Computed values

Calculations on CuPt$_{2}$B (Imma) with PET-MAD-S 1.6 (machine-learned potential) yield an E$_{f}$ of -0.08 eV per atom. With BLYP, we obtain for CrGeSTe (R-3m) (remark: doubtful: it includes the strain energy of another functional's geometry) an E$_{f}$ of -0.05 eV per atom. With PET-OMAD-S (machine-learned potential), we obtain for Zn$_{2}$PbRbCsS$_{4}$ (Cm) an E$_{f}$ of -0.91 eV per atom. With DFT-r2SCAN, we obtain for Al5AsSb4 (I-4) an E$_{f}$ of -0.32 eV per atom. With PET-MAD-S 1.6 (machine-learned potential), we obtain for Ba2Au4ZnGaIn2 (C222) an E$_{f}$ of -0.61 eV per atom. Calculations on InTi (Pmma) with TPSS yield an E$_{f}$ of -0.13 eV per atom. Calculations on MgZr$_{2}$ScN (P4/mmm) with PET-OMat-S (machine-learned potential) yield an E$_{f}$ of -0.79 eV per atom. Calculations on Ag$_{2}$CaSiS$_{4}$ (I$\bar{4}$2m) with PET-OMAD-S (machine-learned potential) yield an E$_{f}$ of -0.83 eV per atom. With SCAN, we obtain for NbTa$_{2}$B$_{6}$ (P6/mmm) an E$_{f}$ of -0.65 eV per atom. Calculations on Mg3Ir2PdIn3 (P-62m) with DFT-r2SCAN yield an E$_{f}$ of -0.36 eV per atom. Calculations on NiAl4 (R-3m) with DFT-HSE06 yield an E$_{f}$ of -0.20 eV per atom. With rMS-RPBEl, we obtain for HfSc$_{2}$N$_{3}$ (Immm) an E$_{f}$ of -1.82 eV per atom. With DFT-HSE06, we obtain for Ga$_{2}$Ti$_{6}$N (P$\bar{3}$m1) an E$_{f}$ of -0.75 eV per atom. Calculations on tetragonal CaScTaPt$_2$ (I-4m2) with PET-MAD-S 1.6 (machine-learned potential) yield an E$_{f}$ of -0.82 eV per atom. Calculations on Ca$_{2}$AsP$_{7}$ (P1) with DFT-PBEsol yield an E$_{f}$ of -0.47 eV per atom. With SG4, we obtain for Ta2NbC3 (Immm) an E$_{f}$ of -0.68 eV per atom. Calculations on Al$_{2}$In$_{2}$SbAs$_{3}$ (P$\bar{4}$m2) with DFT-PBEsol yield an E$_{f}$ of -0.24 eV per atom. Calculations on TiTa$_{3}$CN$_{3}$ (Pm) with DFT (LDA) (remark: doubtful: it includes the strain energy of another functional's geometry) yield an E$_{f}$ of -1.49 eV per atom. Calculations on Ga$_{2}$In$_{4}$As$_{3}$PSb$_{2}$ (P1) with DFT-HSE06 yield an E$_{f}$ of -0.31 eV per atom. Calculations on YAgSSe (R-3m) with DFT-r2SCAN yield an E$_{f}$ of -1.48 eV per atom. With DFT-r2SCAN, we obtain for HgSc2SeTe3 (P1) an E$_{f}$ of -0.97 eV per atom. Calculations on GaAl$_{2}$Zr (I4/mmm) with DFT-r2SCAN yield an E$_{f}$ of -0.53 eV per atom. With SOGGA11, we obtain for WZn$_{2}$MgN$_{4}$ (I$\bar{4}$2m) an E$_{f}$ of -0.28 eV per atom. With DFT (LDA), we obtain for CaLiN (P4$_{2}$/mmc) an E$_{f}$ of -1.09 eV per atom. As measured, CaLiN (Pnma) has a formation enthalpy of -217 kJ/mol, or -0.749 eV/atom (powder, high-temperature oxide melt drop solution calorimetry). With rSCAN, we obtain for ZnHg$_{3}$S$_{2}$Se$_{2}$ (Cmm2) (remark: doubtful: it includes the strain energy of another functional's geometry) an E$_{f}$ of -0.38 eV per atom. Calculations on Y4HfZrZn6 (C2/m) with DFT-HSE06 yield an E$_{f}$ of -0.28 eV per atom. With DFT-r2SCAN, we obtain for ZnBeHgTe$_{3}$ (P3m1) an E$_{f}$ of -0.34 eV per atom. Calculations on Ta$_{3}$MgB$_{8}$ (P6/mmm) with DFT-r2SCAN yield an E$_{f}$ of -0.59 eV per atom. With r2SCAN+D3(BJ)-ATM, we obtain for AlIn$_{3}$PSb$_{3}$ (R3m) an E$_{f}$ of -0.24 eV per atom. With PET-OMat-S (machine-learned potential), we obtain for InZn$_{2}$Sc (P4/mmm) an E$_{f}$ of -0.29 eV per atom. Calculations on NbVS5 (P21/m) with PET-MAD-S 1.6+D3(BJ) (machine-learned potential) yield an E$_{f}$ of -0.79 eV per atom. Calculations on CaSb$_{2}$S$_{3}$O (Cm) with r2SCAN+D3(BJ)-ATM (remark: doubtful: it includes the strain energy of another functional's geometry) yield an E$_{f}$ of -1.14 eV per atom.